We ran r²SCAN on Ba4P2S (space group No. 122) and found that its E_form is -1.61 eV atom⁻¹.

We ran r2SCAN+U on ErY15Ni15ThO56 (space group No. 166) and found that its E_form is -2.31 eV atom⁻¹.

We ran r²SCAN on BeGa2SiAs4 (space group I-4) and found that its E_form is -0.37 eV atom⁻¹.

When elemental tin (space group No. 206) is calculated with r2SCAN+rVV10, the E_form is 0.08 eV atom⁻¹. In the lab, Sn (grey, Fd-3m) shows a formation enthalpy of -2.1 kJ/mol (relative to white Sn).

We ran HSEsol on MgTa2N4 (space group No. 91) and found that its E_form is -1.15 eV atom⁻¹.

We ran r2SCAN+rVV10 on Ti2O3S (space group No. 129) and found that its E_form is -2.68 eV atom⁻¹.

We ran r²SCAN on Tm6Ni3Zn2 (space group No. 44) and found that its E_form is -0.36 eV atom⁻¹.

When Y3TaO7 (space group Cmcm) is calculated with r²SCAN, the E_form is -3.71 eV atom⁻¹.

When gallium sesquioxide (space group No. 164) is calculated with r2SCAN+rVV10, the E_form is -1.98 eV atom⁻¹. When Ga2O3 (C2/m) is measured, the formation enthalpy is -1089 kJ/mol (298 K, Kubaschewski thermochemical tables).

We ran r2SCAN+rVV10 on CsTi9B12Sb6 (space group P-31m) and found that its E_form is -0.83 eV atom⁻¹.

We ran r²SCAN on FePt2Be (space group No. 123) and found that its E_form is -0.57 eV atom⁻¹.

When Ho4Si3B8 (space group P4/mbm) is calculated with r²SCAN, the E_form is -0.60 eV atom⁻¹.